Within PBEsol, GeSi2 (Imma) is found to have a lattice constant a of 3.896 Å, a b-axis length of 11.67 Å, a c-axis length of 5.499 Å, a density of 3.420 g/cc, an average nearest-neighbor distance of 2.367 Å and a shortest center-to-vertex distance in the Si coordination polyhedron of 2.350 Å.

tetragonal LaPdZnGe2 (lanthanum palladium zinc germanide) (I-4m2) (biaxially strained by -2% in the (110) plane) was studied in r2SCAN, where its lattice constant a equals 4.267 Å, its c-axis length equals 10.42 Å, its density equals 7.990 g/cc, its average nearest-neighbor distance equals 2.647 Å, its shortest center-to-vertex distance in the La coordination polyhedron equals 3.206 Å and its longest La bond length in the first coordination shell equals 3.366 Å.

tetragonal Cs4TlBr5 (cesium thallium bromide) (I4) was studied in r2SCAN, where its lattice constant a equals 11.34 Å, its c-axis length equals 7.253 Å, its density equals 4.042 g/cc, its average nearest-neighbor distance equals 3.434 Å, its shortest center-to-vertex distance in the Cs coordination polyhedron equals 3.583 Å and its longest Cs bond length in the first coordination shell equals 3.722 Å.

monoclinic ZrSn2S2Se4 (C2/m) (pressurized to 1 GPa) was studied in r2SCAN+D3(BJ), where its lattice constant a equals 13.86 Å, its b-axis length equals 3.741 Å, its c-axis length equals 8.714 Å, its density equals 5.362 g/cc, its average nearest-neighbor distance equals 2.632 Å and its shortest center-to-vertex distance in the Zr coordination polyhedron equals 2.684 Å.

Within r2SCAN, cubic GeP2 (Pa-3) is found to have a lattice constant a of 5.968 Å, a density of 4.206 g/cc, an average nearest-neighbor distance of 2.257 Å, a shortest center-to-vertex distance in the Ge coordination polyhedron of 2.524 Å and a longest Ge bond length in the first coordination shell of 2.524 Å.

monoclinic CsSbO2 (C2/c) was studied in r2SCAN, where its lattice constant a equals 8.118 Å, its b-axis length equals 10.01 Å, its c-axis length equals 5.573 Å, its density equals 4.944 g/cc, its average nearest-neighbor distance equals 2.232 Å and its conventional unit-cell parameter β equals 121.7 deg. Experiment gives it a = 8.102, b = 9.772, c = 5.576 Å (single crystal, 293 K, single-crystal X-ray diffraction, on the paper's own axes).

monoclinic MgV2S6 (magnesium vanadium sulfide) (C2/m) (biaxially strained by -1.5% in the (001) plane) was studied in r2SCAN, where its lattice constant a equals 11.62 Å, its b-axis length equals 4.131 Å, its c-axis length equals 8.610 Å, its density equals 2.595 g/cc, its average nearest-neighbor distance equals 2.189 Å and its shortest center-to-vertex distance in the S coordination polyhedron equals 2.062 Å.

rhombohedral ZnS (zinc sulfide) (R3m) (biaxially strained by +1.5% in the (0001) plane) was studied in HSE06, where its lattice constant a equals 3.893 Å, its c-axis length equals 37.29 Å, its density equals 3.968 g/cc, its average nearest-neighbor distance equals 2.356 Å, its shortest center-to-vertex distance in the S coordination polyhedron equals 2.354 Å and its longest S bond length in the first coordination shell equals 2.371 Å. Experiment gives unstrained ZnS (12R, R3m) a = 3.82, c = 37.44 Å. Experiment gives unstrained ZnS (phase not stated) a density of 4.06 g/cm³ (298 K).

monoclinic La6Sb3Se2S (C2/m) was studied in r2SCAN, where its lattice constant a equals 14.13 Å, its b-axis length equals 6.329 Å, its c-axis length equals 8.938 Å, its density equals 6.079 g/cc, its average nearest-neighbor distance equals 3.132 Å and its conventional unit-cell parameter β equals 108.3 deg.

Within r2SCAN, orthorhombic Ba2Bi3 intermetallic (Immm) (biaxially strained by +1% in the (001) plane) is found to have a lattice constant a of 4.857 Å, a b-axis length of 8.061 Å, a c-axis length of 10.21 Å, a density of 7.492 g/cc, an average nearest-neighbor distance of 3.473 Å and a shortest center-to-vertex distance in the Ba coordination polyhedron of 3.691 Å. When Ba2Bi3 (Immm) is measured, a = 4.819, b = 7.989, c = 9.982 Å (293 K, diffraction, on the paper's own axes).

AgAlS2 (P-4m2) (at 0.5 GPa) was studied in r2SCAN, where its lattice constant a equals 3.720 Å, its c-axis length equals 6.081 Å, its density equals 3.926 g/cc, its average nearest-neighbor distance equals 2.339 Å, its shortest center-to-vertex distance in the S coordination polyhedron equals 2.269 Å and its longest S bond length in the first coordination shell equals 2.548 Å. In experiments on AgAlS2 (chalcopyrite, I-42d) at ambient pressure, the density is 3.94 g/cm³.

Within r2SCAN, monoclinic SrCaO4 (strontium calcium oxide) (C2/m) is found to have a lattice constant a of 6.162 Å, a b-axis length of 4.777 Å, a c-axis length of 5.593 Å, a density of 3.871 g/cc, an average nearest-neighbor distance of 1.799 Å and a mean bond length at the Sr site for 8-fold coordination of 2.540 Å.

BaPt2As2 (I4/mmm) was studied in r2SCAN, where its lattice constant a equals 4.716 Å, its c-axis length equals 9.833 Å, its density equals 10.29 g/cc and its average nearest-neighbor distance equals 2.713 Å.

Within rev-vdW-DF2, tetragonal PbF4 (lead fluoride) (I4/mmm) (biaxially strained by +1% in the (001) plane) is found to have a lattice constant a of 4.377 Å, a density of 6.144 g/cc, an average nearest-neighbor distance of 2.069 Å, a shortest center-to-vertex distance in the Pb coordination polyhedron of 1.989 Å, a longest Pb bond length in the first coordination shell of 2.189 Å and an out-of-plane strain normal to (001) of -0.132 %. Experimentally, unstrained PbF4 (I4/mmm) has a density of 6.7 g/cm³. Experimentally, unstrained PbF4 (SnF4 type, I4/mmm) has a = 4.247, c = 8.03 Å.

orthorhombic Ba5P4 (barium phosphide) (Cmce) (biaxially strained by -1.5% in the (001) plane) was studied in r2SCAN, where its lattice constant a equals 16.38 Å, its b-axis length equals 8.270 Å, its c-axis length equals 8.558 Å, its density equals 4.645 g/cc, its average nearest-neighbor distance equals 2.999 Å and its shortest center-to-vertex distance in the Ba coordination polyhedron equals 3.194 Å. As measured, Ba5P4 (Cmce) has a = 16.521, b = 8.342, c = 8.422 Å (on the paper's own axes).

CrCu4 (C2/m) was studied in r2SCAN (remark: doubtful: the cells may differ in a second way, such as a distortion that only some of them made, so their differences needn't come from the stated change), where its lattice constant a equals 4.344 Å and its b-axis length equals 2.499 Å.

β-Ca3N2 was studied in r2SCAN, where its lattice constant a equals 6.161 Å, its c-axis length equals 16.51 Å, its density equals 2.721 g/cc, its average nearest-neighbor distance equals 2.402 Å and its mean bond length at the Ca site for 4-fold coordination equals 2.460 Å. Measurements on it find a = 6.199, c = 16.63 Å. Measurements on Ca3N2 (cubic, Ia-3) find a density of 2.64 g/cm³.

ScGa2AlN4 (Amm2) (+1.5% uniaxial strain along [100]) was studied in r2SCAN, where its lattice constant a equals 3.278 Å, its b-axis length equals 6.533 Å, its c-axis length equals 8.986 Å, its density equals 4.615 g/cc, its average nearest-neighbor distance equals 1.938 Å and its shortest center-to-vertex distance in the Sc coordination polyhedron equals 2.033 Å.

Li2TaBiO6 (R3) (+1.5% biaxial strain in the (0001) plane) was studied in r2SCAN, where its lattice constant a equals 5.290 Å, its c-axis length equals 13.87 Å, its density equals 7.406 g/cc, its average nearest-neighbor distance equals 1.991 Å, its shortest center-to-vertex distance in the Ta coordination polyhedron equals 1.945 Å and its longest Ta bond length in the first coordination shell equals 2.039 Å.

Within r2SCAN, trigonal Hg3SSe2 (P3m1) is found to have a lattice constant a of 4.310 Å, a c-axis length of 21.17 Å, a density of 7.720 g/cc, an average nearest-neighbor distance of 2.629 Å, a shortest center-to-vertex distance in the Hg coordination polyhedron of 2.571 Å and a longest Hg bond length in the first coordination shell of 2.695 Å.

L21 ZrPd2Sn was studied in r2SCAN, where its lattice constant a equals 6.593 Å, its density equals 9.801 g/cc and its average nearest-neighbor distance equals 2.855 Å. When it is measured, a = 6.561 Å (cubic MnCu2Al-type full Heusler, 300 K, powder XRD).

hexagonal Hf2CSb (P6_3/mmc) was studied in r2SCAN, where its lattice constant a equals 3.424 Å, its c-axis length equals 13.67 Å, its density equals 11.75 g/cc and its average nearest-neighbor distance equals 2.475 Å.

Within PBEsol, monoclinic Sn2Ge2S3Se (Cm) (biaxially strained by -1% in the (001) plane) is found to have a lattice constant a of 13.16 Å, a b-axis length of 3.910 Å, a c-axis length of 6.991 Å, a density of 5.242 g/cc, an average nearest-neighbor distance of 2.639 Å and a shortest center-to-vertex distance in the Ge coordination polyhedron of 2.500 Å.

Within r2SCAN, Co5Al4Ge (P4/mmm) (+1% uniaxial strain along [001]) is found to have a lattice constant a of 2.840 Å, a c-axis length of 14.24 Å, a density of 6.869 g/cc, an average nearest-neighbor distance of 2.450 Å, a shortest center-to-vertex distance in the Co coordination polyhedron of 2.438 Å and a longest Co bond length in the first coordination shell of 2.905 Å.